Computed values

PBE predicts that cubic BAs has an elastic stiffness c33 of 267 GPa, an elastic stiffness c44 of 145 GPa and an elastic stiffness c66 of 145 GPa. When it is measured, the C44 is 149 GPa (cubic, single crystal, 298 K).
r2SCAN predicts that S1 Si1 Zr1 (No. 129) has an elastic stiffness c33 of 195 GPa, an elastic stiffness c44 of 91.0 GPa and an elastic stiffness c66 of 130 GPa.
revPBE+D3 predicts that C15 HfV2 (Fd-3m) has an elastic stiffness c33 of 170 GPa, an elastic stiffness c44 of 5.9 GPa and an elastic stiffness c66 of 5.9 GPa. Experimentally, it has a C44 of 17 GPa (Laves C15, 200 K).
LAK predicts that α-quartz-type GaAsO$_4$ (No. 152) has an elastic stiffness c33 of 106 GPa, an elastic stiffness c44 of 25.5 GPa and an elastic stiffness c66 of 19.3 GPa. Experiment gives it a C33 of 103.5 GPa (single crystal, Brillouin spectroscopy), a C44 of 30.7 GPa (single crystal, Brillouin spectroscopy) and a C66 of 19.12 GPa (single crystal, Brillouin spectroscopy).
LDA predicts that ZnAl$_2$O$_4$ spinel has an elastic stiffness c33 of 314 GPa, an elastic stiffness c44 of 147 GPa and an elastic stiffness c66 of 147 GPa. Measurements on ZnAl2O4 (Fd-3m) find a C44 of 139 GPa (spinel, single crystal, 298 K, Brillouin scattering).
RPBE predicts that Ti5Si3 (P63/mcm) has an elastic stiffness c33 of 256 GPa, an elastic stiffness c44 of 89.4 GPa and an elastic stiffness c66 of 82.2 GPa. Experiment gives it a C33 of 268 GPa (hexagonal Ti5Si3, 298 K), a C44 of 93 GPa (hexagonal Ti5Si3, 298 K) and a C66 of 89.3 GPa (single crystal, rectangular parallelepiped resonance).
r2SCANh predicts that antifluorite Be$_2$B (No. 225) has an elastic stiffness c33 of 261 GPa, an elastic stiffness c44 of 139 GPa and an elastic stiffness c66 of 139 GPa.
rVV10 predicts that mullite-type Bi$_2$Ga$_4$O$_9$ has an elastic stiffness c33 of 192 GPa, an elastic stiffness c44 of 57.7 GPa and an elastic stiffness c66 of 66.2 GPa.